Q: What does HSE06@PBE give for W3MoS8 in P-6m2 (-2.25% biaxial strain in the (0001) plane, other dimensions held)?
A: The computed energy band gap is 1.30 eV.
Measurements on Mo0.25W0.75S2 (alloy, P63/mmc) find a band gap of 2.27 eV (1 layer, 300 K, scanning tunnelling spectroscopy).

Q: What does PBE+D3(BJ) give for CuAlCl2Br2 in Cm (+2% uniaxial strain along [010])?
A: The maximum first-shell Cl–neighbour separation r_max is 2.391 angstrom and the average lateral strain is -0.510 %.

Q: What does HSE06@PBE give for an ultrathin sheet of In2Ga2SSe3?
A: The computed energy band gap is 2.57 eV.

Q: What does r²SCAN give for ordered Ge0.2Si0.8C in P3m1 (on the lattice of SnSi4C5)?
A: The computed energy band gap is 1.87 eV.

Q: What does PBEsol give for sodium magnesium fluoride (NaMgF3) in Pnma (+3% uniaxial strain along [100])?
A: The conduction-band effective mass is 0.53 m₀.

Task: estimate the PBE result for ordered LiCl0.8Br0.2 in Immm (+2.4% biaxial strain in the (010) plane).
Answer: computed Eg^dir 5.560 eV

Q: What does PBEsol give for CrVO4-type vanadium(III) phosphate in Cmcm (remark: not the ground state)?
A: The largest local magnetic moment (spin contribution) is 1.869 μB.
Experimentally, it has an ordered moment of 0.8 μB (for V, 2 K, neutron powder diffraction).

Q: What does MACE-MPA-0 (machine-learned potential) give for GeTa4C4Sn in P3m1?
A: The compression modulus is 127 GPa.

Task: estimate the r²SCAN result for BaSrRuSnO6 in I-4.
Answer: largest local magnetic moment (spin contribution) 1.489 μB

Task: estimate the PBEsol result for MgAg2SiS4 in I-4 (+4.5% biaxial strain in the (001) plane, other dimensions held).
Answer: computed Eg^dir 1.630 eV

Q: What does vdW-DF2 give for perovskite NaSbO3 in Pnma (started as Pna21) (remark: doubtful: it includes the strain energy of another functional's geometry)?
A: The energy relative to the Pnma phase is -0.07 meV per atom.

Q: What does r²SCAN give for Li4Nb3Mn3Te2O16 in Cm (+2.4% uniaxial strain along [010]) (remark: not the ground state; doubtful)?
A: The hole conductivity effective mass (directional harmonic mean) is 5.527 m₀.

Q: What does revTPSS give for rocksalt cadmium(II) oxide (remark: doubtful)?
A: The electronic density of states near the Fermi level (within about 0.2 eV) is 0.045 states/eV per atom.

Task: estimate the GFN1-xTB (tight binding) result for B4SbP3 in P-43m (+2% biaxial strain in the (110) plane).
Answer: conduction-band effective mass 0.54 m₀

Q: What does PET-OMAD-S (machine-learned potential) give for HgAg3 in Pm-3m?
A: The V/N is 17.5 Å³ per atom.

Q: What does SevenNet-0 (machine-learned potential) give for ordered Mg0.25Zn0.75O in Pm?
A: The total energy with respect to the Pmn21-ordered phase is -0.607 meV per atom.

Task: estimate the HSE06 result for CsCuI3 in P6_3/mmc (on the lattice of CsMnI3).
Answer: magnetic moment per atom 0.00 Bohr magnetons per atom

Q: What does r²SCAN give for Te6O11Br2 in Cmcm (+1.5% shear strain between [001] and [010])?
A: The conduction-band effective mass is 0.93 m₀.

Q: What does PBE+D3(BJ) give for SbVAs2Cl2 in P-6m2 (on the lattice of SbVAs2Br2)?
A: The average nearest-neighbor distance ⟨dNN⟩ is 2.690 angstrom and the average Cl-site bond length (3 nearest neighbors) is 2.915 angstrom.

Q: What does r²SCAN give for TaNbC2 in P-6m2 (+1.5% biaxial strain in the (10-10) plane) (remark: doubtful: it includes the strain energy of another functional's geometry)?
A: The strain-induced change in total energy is 3.011 meV per atom.

Q: What does WC give for Cu2GaInO4 in P-3m1?
A: The computed energy band gap is 0.31 eV.

Task: estimate the PBEsol result for an ultrathin sheet of Hf2TaS2Se4 (-0.75% biaxial strain in its plane).
Answer: average nearest-neighbor distance ⟨dNN⟩ 2.553 angstrom, vertical height h between the lowest and highest atoms 3.287 angstrom, smallest first-neighbour distance of tantalum 2.458 angstrom and maximum first-shell Ta–neighbour separation r_max 2.599 angstrom

Q: What does PET-MAD-S 1.6 (machine-learned potential) give for Hg2Zn3S3Se2 in R3m?
A: The formation energy per atom is -0.63 eV atom⁻¹.

Task: estimate the PBE result for TaReSe4 in P-6m2 (at 0.5 GPa).
Answer: electronic density of states near the Fermi level (within about 0.2 eV) 0.782 states/eV per atom